[a Pourbaix diagram (r2SCAN, with tabulated energies of ions and oxides)] SrPa₂O₆ (space group #15), pH: 7: energy above the Pourbaix hull at pH = 7 and E = 1.23 V = 0.00 eV per atom, fraction of non-O, non-H atoms dissolved or released as gas at pH 7 and 1.23 V = 0.0 %, volume ratio of oxygen-containing solid products to the parent phase at pH 7 and 1.23 V = 0.0
[a learned potential, which relaxed it where DFT didn't] V₃Ni₃B₂P (space group #189): average atomic volume at the MLIP-relaxed geometry = 10.28 A^3/atom, formation energy of the structure optimised solely with a machine-learnt potential = -0.529 eV per atom, energy above the convex hull after relaxation with a machine-learned potential alone = 128 meV atom⁻¹
[r2SCAN+rVV10] Ba3Gd2Th5As10 (space group R-3m): E_f = -1.62 eV per atom
[r2SCAN+rVV10] B₆P (space group #166): crystal density = 2.61 g cm⁻³, decomposition energy (negative if stable) = -184 meV atom⁻¹, E_coh per atom = 6.23 eV per atom [observed: density = 2.599 g/cm³ (boron carbide type, 300 K, pycnometric)]
[GGA-PBE] CaCuSn (space group #194): E_f = -0.41 eV per atom
[r2SCAN+rVV10] norbergite-type Al₃BO₆: cell volume per atom = 8.2 A^3/atom
[r2SCAN+rVV10] Cs₃Ag₄Te₆ (space group #123), spin polarization neglected: cell volume per atom = 33.8 A^3/atom
[r²SCAN] AcCuS₂ (space group #14): cell volume per atom = 22.9 A^3/atom
[GGA-PBE] CsLi₂GdI₆ (space group #148): E_f = -1.39 eV per atom
[r2SCAN+U] V3Tc2F15 (space group Cm): largest atomic magnetic moment = 2.07 μB, μ_0M = 0.08 T, absolute DOS spin polarization at E_F = 100 %
[r2SCAN+rVV10] NaMn₂AlO₆ (space group #12): shear modulus G = 55 GPa, Young's modulus E = 138 GPa
[r²SCAN] alpha-V₂O₅ (space group #59), element: Li: average Li intercalation voltage = 3.20 V, Li insertion capacity = 142 mAh/g
[HSE] BeGa2Te4 (space group I-4): computed minimum direct band gap = 1.91 eV
[GGA-PBE] Mg₂SnTe₄ (space group #82): crystal density = 4.46 g cm⁻³, decomposition energy (negative if stable) = 57 meV atom⁻¹, E_coh per atom = 2.79 eV per atom
[r2SCAN+U] Cs₃CoO₄ (space group #12): E_f = -1.32 eV per atom
[GGA-PBE] YPt2B (space group P6222): net spin moment = 0.00 μB per atom